Task: estimate the HSE06 result for Pb3SnO6 (R-3).
Answer: calculated widest band gap in the vicinity of the Fermi level 1.681 eV and calculated energy gap between occupied and unoccupied states 1.681 eV

Q: What does HISS give for a neutral missing indium atom (V_In) (next to 4 S) in AgIn5S4Se4 (P-42m) (28-atom cell) (remark: doubtful: the run may have ended in a false, metastable or unconverged electronic or spin state)?
A: The calculated widest band gap in the vicinity of the Fermi level is 1.361 eV, the net spin magnetisation per cell is 1 μ_B and the largest atomic spin magnetic moment is 0.204 μ_B.

Task: estimate the HSE06 result for a neutral missing barium atom (V_Ba) in BaLaNO (Pmc2_1) (32-atom cell).
Answer: calculated widest band gap in the vicinity of the Fermi level 1.135 eV, calculated energy gap between occupied and unoccupied states 1.135 eV, net spin magnetisation per cell 2 μ_B and largest atomic spin magnetic moment 0.763 μ_B

Q: What does HSE06 give for LuSi2NbO8 (I-4)?
A: The calculated widest band gap in the vicinity of the Fermi level is 4.255 eV and the calculated energy gap between occupied and unoccupied states is 4.255 eV.

Task: estimate the LDA result for Sc2In3AlN6 (Pmm2).
Answer: calculated widest band gap in the vicinity of the Fermi level 0.872 eV and calculated energy gap between occupied and unoccupied states 0.872 eV

Q: What does HSE06 give for iridium on the nickel site (Ir_Ni) in 2H-BaNiO3 (P6_3/mmc) (1 in 6)?
A: The calculated widest band gap in the vicinity of the Fermi level is 1.822 eV, the calculated energy gap between occupied and unoccupied states is 1.822 eV, the net spin magnetisation per cell is 1 μ_B and the largest atomic spin magnetic moment is 0.723 μ_B.

Task: estimate the MN12-SX result for chalcopyrite MgGeP2.
Answer: calculated widest band gap in the vicinity of the Fermi level 1.989 eV and calculated energy gap between occupied and unoccupied states 1.989 eV
When MgGeP2 (sphalerite, F-43m) is measured, the band gap is 2.0 eV.

Q: What does LDA give for LiCO2 (P21/c)?
A: The calculated widest band gap in the vicinity of the Fermi level is 3.885 eV and the calculated energy gap between occupied and unoccupied states is 3.885 eV.

Task: estimate the DD-PBE0 result for silicon on the selenium site (Si_Se) (site 1 of 3) in Ag3PSe4 (Pmn2_1) (6.25% Si).
Answer: calculated widest band gap in the vicinity of the Fermi level 0.904 eV and calculated energy gap between occupied and unoccupied states 0.904 eV

Task: estimate the HSE06 result for chlorine on the fluorine site (Cl_F) in a sheet of AcFBrI (1 in 9).
Answer: calculated widest band gap in the vicinity of the Fermi level 4.818 eV and calculated energy gap between occupied and unoccupied states 4.818 eV

Task: estimate the HSE06 result for arsenic on the sulfur site (As_S) in hexagonal La2O2S (P-3m1) (under +3% of biaxial strain in the (0001) plane, 16.7% As) (remark: doubtful: the cells may be in different spin or electronic states, so their differences needn't come from the stated change).
Answer: calculated widest band gap in the vicinity of the Fermi level 2.494 eV and calculated energy gap between occupied and unoccupied states 0.000 eV

Task: estimate the HSE06 result for Cs2MgH4 (I4/mmm).
Answer: calculated widest band gap in the vicinity of the Fermi level 4.022 eV and calculated energy gap between occupied and unoccupied states 4.022 eV

Q: What does r2SCAN give for tin on the silicon site (Sn_Si) in 2H-SiC (P6_3mc) (1 in 24)?
A: The calculated widest band gap in the vicinity of the Fermi level is 2.672 eV and the calculated energy gap between occupied and unoccupied states is 2.672 eV.
Measurements on undoped SiC (2H, P63mc) find a band gap of 3.2 eV.

Task: estimate the PBEsol result for Ga3AlBAs5 (Imm2).
Answer: calculated widest band gap in the vicinity of the Fermi level 0.492 eV and calculated energy gap between occupied and unoccupied states 0.492 eV

Q: What does HSE06 give for carbon on the nitrogen site (C_N) (next to 1 Al and 3 Ga) in Ga3AlN4 (Pmm2) (1 in 16)?
A: The calculated widest band gap in the vicinity of the Fermi level is 1.925 eV, the calculated energy gap between occupied and unoccupied states is 0.893 eV, the net spin magnetisation per cell is 1 μ_B and the largest atomic spin magnetic moment is 0.434 μ_B.
Experiment gives Ga3AlN4 (alloy, P63mc) a band gap of 3.95 eV (film, 106 nm, 300 K, spectroscopic ellipsometry).

Q: What does HSE06 give for phosphorus on the nitrogen site (P_N) (next to 3 Mg and 3 Mo) in MgZnMo2N4 (P-3m1) (1 in 16)?
A: The calculated widest band gap in the vicinity of the Fermi level is 1.060 eV and the calculated energy gap between occupied and unoccupied states is 1.060 eV.

Task: estimate the HISS result for a neutral missing selenium atom (V_Se) (next to 2 Hf and 1 Sn) in a sheet of HfSn2S2Se4 (27-atom cell).
Answer: calculated widest band gap in the vicinity of the Fermi level 1.355 eV and calculated energy gap between occupied and unoccupied states 1.355 eV

Task: estimate the HSE06 result for a neutral missing rubidium atom (V_Rb) (site 3 of 3) in FrRb3Te2 (P-4m2) (24-atom cell).
Answer: calculated widest band gap in the vicinity of the Fermi level 2.075 eV, net spin magnetisation per cell 1 μ_B and largest atomic spin magnetic moment 0.185 μ_B

Q: What does r²SCAN+rVV10 give for S substituting for O in K2H2MnOF5 (P21/m) (1 in 4) (remark: not the ground state; doubtful)?
A: The calculated widest band gap in the vicinity of the Fermi level is 1.271 eV.

Task: estimate the r2SCAN result for bismuth on the strontium site (Bi_Sr) in tetragonal SrTiO3 (I4/mcm) (25% Bi).
Answer: calculated widest band gap in the vicinity of the Fermi level 2.811 eV and calculated energy gap between occupied and unoccupied states 0.000 eV
In experiments on undoped SrTiO3 (I4/mcm), the band gap is 3.2 eV (single crystal, 4.2 K, spectroscopic ellipsometry).

Task: estimate the r²SCAN+rVV10 result for vanadium on the molybdenum site in a sheet of WMoS4 (1 in 6).
Answer: calculated widest band gap in the vicinity of the Fermi level 1.666 eV and calculated energy gap between occupied and unoccupied states 0.000 eV

Q: What does PBEsol give for Sr3Ca15Bi2Te16 (P1) (far pair)?
A: The calculated widest band gap in the vicinity of the Fermi level is 0.960 eV and the calculated energy gap between occupied and unoccupied states is 0.000 eV.

Q: What does DD-RSH-CAM give for scheelite-type LuPO4?
A: The calculated widest band gap in the vicinity of the Fermi level is 9.960 eV and the calculated energy gap between occupied and unoccupied states is 9.960 eV.
In experiments on LuPO4 (I41/amd), the band gap is 8.27 eV (approximate).

Task: estimate the GW (G0W0@r²SCAN) result for a neutral interstitial oxygen atom (O_i) in LiYS2 (I4_1/amd) (32-atom cell).
Answer: calculated widest band gap in the vicinity of the Fermi level 3.439 eV and calculated energy gap between occupied and unoccupied states 3.439 eV